{"compound": "Zn3In2S6", "space_group": "P3m1, #156", "method": "PBE0", "calculated electronic band gap [eV]": 1.39, "expt.": "band gap = 2.8 eV (optical absorption)"}
{"compound": "CsYHgSe3", "space_group": "Cmcm, #63", "system": "on the r2SCAN+rVV10 structure", "method": "evGW0", "calculated electronic band gap [eV]": 2.97, "expt.": "band gap = 2.54 eV (orthorhombic, single crystal, (001) face, measured on (001) crystal face)"}
{"compound": "demicheleite-(I) (BiSI)", "system": "on the r2SCAN+rVV10 structure", "method": "DD-r²SCANH with spin-orbit coupling", "calculated electronic band gap [eV]": 1.83, "expt.": "optical gap = 1.58 eV (light polarised E perpendicular to c)"}
{"compound": "tetragonal Na3SbS4", "space_group": "P-42_1c, #114", "method": "PBE0", "calculated electronic band gap [eV]": 3.88}
{"compound": "Ti3O5(OH)2", "space_group": "C2/m, #12", "system": "on the r2SCAN+rVV10 structure", "method": "HISS", "calculated electronic band gap [eV]": 5.56, "expt.": "Ti3O5(OH)2 (layered trititanate, C2/m): band gap = 3.65 eV (nanostructure, UV-vis diffuse reflectance)"}
{"compound": "Mg2GeSe4", "space_group": "Pnma", "system": "on the r2SCAN structure", "method": "G0W0@r²SCAN", "calculated electronic band gap [eV]": 3.06, "expt.": "band gap = 2.02 eV (orthorhombic, single crystal)"}
{"compound": "Ba4Ge3S9Cl2", "space_group": "P6_3, #173", "method": "r²SCAN-L", "calculated electronic band gap [eV]": 2.80, "expt.": "band gap = 2.91 eV (hexagonal)"}
{"compound": "Cs2Hg6S7", "space_group": "P4_2nm, #102", "method": "r²SCANh", "calculated electronic band gap [eV]": 1.45, "expt.": "band gap = 1.64 eV (direct)"}
{"compound": "α-CdSO4", "method": "rVV10", "calculated electronic band gap [eV]": 2.87}
{"compound": "ulexite (NaCaB5O6(OH)6·5H2O)", "method": "revPBE+D3", "calculated electronic band gap [eV]": 5.48}
{"compound": "KSi2P3", "space_group": "C2/c, #15", "system": "on the r2SCAN structure", "method": "G0W0@HSE06", "calculated electronic band gap [eV]": 2.13}
{"compound": "scheelite-type SrMoO4", "system": "on the r2SCAN structure", "method": "G0W0@HSE06", "calculated electronic band gap [eV]": 6.58}
{"compound": "Ag7AsS6", "space_group": "P2_13, #198", "system": "on the r2SCAN structure", "method": "an optimally tuned hybrid with spin-orbit coupling", "calculated electronic band gap [eV]": 1.59}
{"compound": "Cs2HgSn3S8", "space_group": "P2_12_12_1, #19", "method": "PBEsol", "calculated electronic band gap [eV]": 1.60, "expt.": "band gap = 2.72 eV (orthorhombic)"}
{"compound": "NaInSe2", "space_group": "R-3m, #166", "method": "HSE06+D3", "calculated electronic band gap [eV]": 1.89}
{"compound": "α-Mg2SiO4", "system": "on the r2SCAN structure", "method": "r²SCANh", "calculated electronic band gap [eV]": 6.55, "expt.": "band gap = 8.8 eV (forsterite, olivine, approximate)"}